[HSE] CaMgLa2 (space group P4mm), neutral antisite lanthanum on the calcium sublattice, 32-atom cell, from the pure elements (remark: doubtful: it includes the strain energy of another functional's geometry): formation enthalpy = -0.20 eV
[r²SCAN] cubic perovskite SrSiO3, substitutional hafnium on the strontium site, 1 in 8: mean dopant-site bond length (CN = 12) = 2.513 Å, per-atom volume change ΔV/V0 = 14.64 %
[GGA-PBEsol] CaYPt2 (space group P4/mmm), neutral Pt-on-Y antisite, 32-atom cell, from the pure elements: formation enthalpy = 2.57 eV
[HSE] Zr5Cu3 (space group P4/mmm), neutral missing zirconium atom (site 1 of 3), 32-atom cell, Zr-rich (remark: doubtful: it includes the strain energy of another functional's geometry): formation enthalpy = 2.07 eV
[PET-OMat-S (machine-learned potential)] HfTi3Cu2 (space group P4mm), neutral Hf-on-Cu antisite (13-fold site), 24-atom cell, from the pure elements: formation enthalpy = 1.78 eV
[PET-MAD-S 1.6 (machine-learned potential)] HfZrCTe (space group P-3m1), substitutional tantalum on the hafnium site, 1 in 8: substitution energy E_sub = 1.16 eV
[r²SCAN] perovskite CsCaH3 (space group Pm-3m): bulk modulus B0 = 25 GPa
[GGA-PBEsol] (11-20) InAl3BAs5 surface (space group R3m), 7.9 Å film: ionization potential = 5.13 eV
[HSE03+SOC] MgLaAgIn (space group F-43m): calculated band gap Eg = 0.00 eV
[GGA-PBEsol] (10-10) ScCuIn surface (space group P-62m), 19.0 Å film (remark: doubtful): density of electronic states g(E) within roughly 0.2 eV on either side of the Fermi level = 0.519 states/eV per atom
[GGA-PBEsol] La3ZrSb5 (space group P63/mcm): density of electronic states g(E) within roughly 0.4 eV on either side of the Fermi level = 0.332 states/eV per atom
[PBEsol+D3] K4ZnCdPbSn (space group Cm) (remark: doubtful: it includes the strain energy of another functional's geometry): E_mix (ref. K4Zn2PbSn and K4Cd2PbSn, both Amm2) = 1.293 meV per atom
[r²SCAN] La2Se3 (space group R-3c), P substituting for Se, 16.7% P: total spin moment per cell = 1 μB, largest single-site spin moment (m_max) = 0.326 μB
[r²SCAN] AgCuZnGeTe4 (space group I-4), substitutional gallium on the zinc site, 1 in 5: substitution energy E_sub = 0.48 eV
[PET-OMat-S (machine-learned potential)] LaInAl (space group P31m), neutral missing indium atom, 27-atom cell, from the pure elements: formation enthalpy = 1.58 eV
[GGA-PBEsol] Rb2OsO4 (space group I-42m): bulk modulus B0 = 16 GPa
[MACE-MPA-0 (machine-learned potential)] A15 V3Ge, substitutional rhodium on the germanium site, 1 in 8: substitution energy E_sub = 0.07 eV
[r²SCAN] Pb4STe3 (space group P-1) (remark: doubtful): harmonic mean of the directional hole effective masses = 0.141 m_e
[r²SCAN] scheelite-type ScVO4 (space group I41/a): average volume per atom = 10.5 A^3/atom [experiment: ScVO4 (I41/amd): volume 11.79 Å³/atom (296 K, diffraction)]
[DFT-LDA] (110) Pt4Cu surface (space group I4/m), 12.9 Å film: E_vac − EF = 5.62 eV
[HSE] (110) Fe3CoNi surface (space group P4mm), 6.9 Å film: E_vac − EF = 4.33 eV
[r²SCAN] (001) NaCl-type YSe surface, 5.7 Å film: average nearest-neighbour interatomic distance = 2.883 Å, film thickness measured between the outermost atomic centers = 3.471 Å, shortest interatomic contact = 2.883 Å
[PET-OMat-S (machine-learned potential)] SrPd4Bi2 (space group P42/mnm): bulk modulus B0 = 82 GPa
[GGA-PBEsol] (11-20) SrGeF surface (space group R-3m), 8.1 Å film: E_surf = 0.67 J/m^2